Computed values

| formula | symmetry | system | method | volume [Å³/atom] | lab value |
|---|---|---|---|---|---|
| Ga6P3As2Sb | P3m1, #156 | - | GFN1-xTB (tight binding) | 24 | - |
| Ag5CuSn2 | Pmm2, #25 | -2% biaxial strain in the (010) plane | PET-OMat-S (machine-learned potential) | 18 | - |
| MgZnSiO4 | I212121 | +0.5% uniaxial strain along [010] | MACE-MPA-0 (machine-learned potential) | 12 | - |
| CoPt | Pm-3m, #221 | - | WC | 13 | CoPt (P4/mmm): volume 13.34 Å³/atom (diffraction) |
| CdZnH2F2 | Cmmm, #65 | at 10 GPa | GGA-PBEsol | 10 | - |
| CoAuGeSi | Pmn21, #31 | -3.6% biaxial strain in the (010) plane | GGA-PBEsol | 14 | - |
| Y2InGa3N6 | P31m | -1% biaxial strain in the (0001) plane | GGA-PBEsol | 14 | - |
| anatase TiO2 | I41/amd, #141 | +1% uniaxial strain along [110] | Buckingham (force field) | 11 | unstrained TiO2 (I41/amd): volume 11.37 Å³/atom (298 K, diffraction) |
| TaOsHgZn | P4mm, #99 | at 8 GPa | MACE-MPA-0 (machine-learned potential) | 16 | - |
| TaNb2N3 | Cm, #8 | +0.75% uniaxial strain along [010] | GGA-PBEsol | 11 | - |
| TaRu2IrO8 | Imm2, #44 | at 10 GPa | GGA-PBEsol | 10 | - |
| NbPtTe4 | P2/m, #10 | at 4.5 GPa | r²SCAN+D3(BJ) | 25 | - |